Calculations on MnRuPt6 (space group Fm-3m, no. 225) with DFT-r2SCAN yield a theoretical band gap of 0.0 eV.

Calculations on Ag3BiSe4 (space group I-42m) with DFT-r2SCAN yield a density of states within about 0.2 eV of the Fermi level of 0.513 states/eV per atom.

Calculations on Zr3SSe2Te3 (space group P3m1, no. 156) (with the lattice vectors of Pt3SSe2Te3) with DFT (LDA) yield a density of states within about 0.2 eV of the Fermi level of 0.268 states/eV per atom.

With DFT-r2SCAN, we obtain for BaTi2SnO6 (space group P4/mmm) an onset of strong absorption (10 per μm) of 2.958 eV, a reflectance at 589 nm of 23.81 %, a refractive index at 589 nm of 2.906, an extinction coefficient at 589 nm of 0.017, a refractive index at 193 nm of 1.896 and an extinction coefficient at 193 nm of 1.780.

With rVV10, we obtain for C18H14O2Se2 (space group P-1) (+1.5% biaxial strain in the (010) plane) a hole mass (harmonic mean over directions) of 1.700 m_e.

Calculations on SrGaSiH (space group P3m1, no. 156) (+1.2% biaxial strain parallel to (10-10)) with GW (G₀W₀@HSE06) yield a theoretical band gap of 1.1 eV.

When unstrained BiNiO3 (triclinic distorted perovskite, P-1) is measured, the band gap is 1.1 eV (powder, soft X-ray emission and absorption). Calculations on BiNiO3 (bismuth nickelate) (space group R3c, no. 161) (uniaxial [0001] strain of +2%, laterally clamped) with PBEsol+DMFT yield a theoretical band gap of 0.0 eV.

Calculations on YMnFeGe2 (space group I-4m2, no. 119) (+1.5% biaxial strain in (001), no Poisson relaxation) with DFT-PBEsol yield a magnetic moment of 0.6 μB per atom.

Calculations on Rb2MgCdF6 (space group Fm-3m) (-1% biaxial strain in the (001) plane) with DFT-r2SCAN yield an electron effective mass of 0.54 electron masses.

In experiments on unstrained C16H4Cl4N4 (P-1), the volume is 12.89 Å³/atom (296 K, diffraction). Calculations on C16H4Cl4N4 (space group P-1, no. 2) (+0.5% biaxial strain parallel to (001)) with r²SCAN+rVV10 yield a volume of 12 Å³ per atom.

With r²SCAN+rVV10, we obtain for ZnHgTe2 (space group P21/m) a theoretical smallest direct gap of 0.944 eV.

Calculations on HgTa2O6 (space group P4_2/mnm, no. 136) with SevenNet-l3i5 (machine-learned potential) yield a formation energy of -2.2 eV per atom.

Calculations on Ba4CaO5 (space group I4/m, no. 87) with MACE-MPA-0 (machine-learned potential) yield a lowest optical phonon at the zone centre (negative if imaginary) of -152.3 cm⁻¹.

Calculations on Hf3TaSiGe (space group Ama2, no. 40) with PET-OMat-S (machine-learned potential) yield a transverse speed of sound in a polycrystal of 2.829 km/s and an elastic Debye temperature of 353.5 K.

Calculations on ScAlTa2O8 (space group I-4, no. 82) with SevenNet-l3i5 (machine-learned potential) yield a lowest optical phonon at the zone centre (negative if imaginary) of -67.37 cm⁻¹.

Measurements on Au (Fm-3m) find a shear modulus of 27 GPa (fcc), a Young's modulus of 78.5 GPa (fcc, hard-drawn metal), a C11 of 192.9 GPa (fcc, single crystal, 298 K, adiabatic) and a C12 of 157 GPa (fcc). Calculations on Au (space group Fm-3m) with DFT-PBEsol yield a density of states within about 0.2 eV of the Fermi level of 0.284 states/eV per atom, a mean Fermi velocity of 13.38 10⁵ m/s, a shear modulus (Hill average) of 23.72 GPa, a Young's modulus (Hill average) of 68.10 GPa, an elastic constant C11 of 192.8 GPa and an elastic constant C12 of 166.4 GPa.

Calculations on HfPdCu (space group I4mm, no. 107) (-1% biaxial strain parallel to (110)) with DFT-PBEsol yield a volume of 15 Å³ per atom.

Calculations on Pb2Hg3S4Se (space group Imm2, no. 44) with DD-r²SCANH yield a theoretical band gap of 1.3 eV.

With r²SCAN+rVV10, we obtain for NbPt2SSe5 (space group P3m1) a density of states within about 0.2 eV of the Fermi level of 0.277 states/eV per atom.

Calculations on WP (tungsten phosphide) (space group I4_1/amd, no. 141) with DFT-r2SCAN yield a density of states within about 0.2 eV of the Fermi level of 0.510 states/eV per atom.

Calculations on Ba3CaTi4O10 (space group I4/mmm, no. 139) (with the lattice vectors of Ba3EuTi4O10) with MACE-MPA-0 (machine-learned potential) yield a bulk modulus of 111 GPa.

Calculations on BaCaSn2O6 (space group Amm2) with DFT-r2SCAN yield a volume of 14 Å³ per atom.

Calculations on Ag2GeSTe2 (space group Cmc2_1, no. 36) with PET-OMAD-S+D3(BJ) (machine-learned potential) yield a bulk modulus of 49 GPa.

Calculations on LiTaO3 (lithium tantalate) (space group Pnma, no. 62) (at 3 GPa) with GLLB-SC yield an electron effective mass of 1.29 electron masses.